DFT results

| Compound | Space group | Case | Theory | Remark | Result | experimental value |
|---|---|---|---|---|---|---|
| Ag<sub>2</sub>RaS<sub>4</sub>Si | Ama2 | - | HSE06 hybrid DFT | - | theoretical min. direct gap 2.82 eV; theoretical E<sub>g</sub>^SOC 2.45 eV; theoretical density 5.14 g/cm^3; decomposition energy (negative if stable) 23 meV/atom | - |
| B<sub>24</sub>CsN<sub>8</sub>O<sub>8</sub>Ti<sub>24</sub> | P-6m2 | - | r2SCAN+rVV10 | - | atomic volume 10.4 Å³/atom | - |
| Co<sub>2</sub>HfMoSi<sub>2</sub> | Cmc2<sub>1</sub> | - | r2SCAN+rVV10 | the magnetic order is undecided | highest magnetic moment on any atom 0.27 Bohr magnetons; magnetization 0.00 T; spin polarization ratio at the Fermi energy (absolute value) 0.00 %; energy advantage of parallel spin alignment over the best alternative arrangement 0.0 meV per magnetic atom | - |
| Ru<sub>2</sub>Sc<sub>10</sub>Sn<sub>5</sub> | Cm | - | r2SCAN meta-GGA | - | theoretical density 5.48 g/cm^3; decomposition energy (negative if stable) 71 meV/atom; cohesive energy per atom 4.72 eV/atom; N(E<sub>F</sub>) 0.55 per eV per atom | - |
| O<sub>4</sub>PoTe | C2/c | - | HSE06 with spin-orbit coupling where it matters, over all directions | - | electron effective mass 0.65 m_e | - |
| AuHf30C15PBr29 | Cm | - | r2SCAN meta-GGA | - | theoretical density 8.28 g/cm^3; decomposition energy (negative if stable) 38 meV/atom; cohesive energy per atom 5.93 eV/atom; N(E<sub>F</sub>) 0.11 per eV per atom | - |
| Y2HfS5 | Pnma | - | DD-RSH-CAM with spin-orbit coupling | - | theoretical E<sub>g</sub> 2.12 eV | - |
| AsF<sub>10</sub>K<sub>2</sub>Sb | P-1 | - | r2SCAN+rVV10 | - | E<sub>form</sub> -2.70 eV/atom | - |
| Ag<sub>4</sub>GaPt<sub>4</sub> | R-3m | - | revTPSS | - | atomic volume 16.3 Å³/atom | - |
| rock-salt HfN | Fm-3m | (100) surface | r2SCAN meta-GGA | on (100), O next to Hf, H to N | dissociative chemisorption energy of H<sub>2</sub>O with fragments on neighbouring sites at the r²SCAN level -0.80 eV | - |
| As<sub>2</sub>BaIr | P2<sub>1</sub>/m | - | r2SCAN meta-GGA | - | atomic volume 24.3 Å³/atom | - |
| As<sub>2</sub>CsGdOs<sub>4</sub>Si<sub>2</sub> | P4/mmm | - | r2SCAN meta-GGA | the magnetic order is undecided | highest magnetic moment on any atom 7.05 Bohr magnetons; magnetization 0.00 T; spin polarization ratio at the Fermi energy (absolute value) 0.00 %; energy advantage of parallel spin alignment over the best alternative arrangement -1 meV per magnetic atom | - |
| murdochite-type MnNi<sub>6</sub>O<sub>8</sub> | - | - | r2SCAN+U | - | atomic volume 9.7 Å³/atom | volume = 9.60 Å³/atom (diffraction) |
| wurtzite beryllium monoxide | - | - | r2SCAN+rVV10 | - | theoretical min. direct gap 8.54 eV | band gap = 10.6 eV (wurtzite) |
| BaAc7Sb5Te2Se | Pmmm | - | r2SCAN+rVV10 | - | theoretical E<sub>g</sub> 0.00 eV | - |
| CuF<sub>8</sub>Nb | Cmmm | - | r2SCAN+rVV10 | - | total magnetic moment per atom 0.20 μB per atom | - |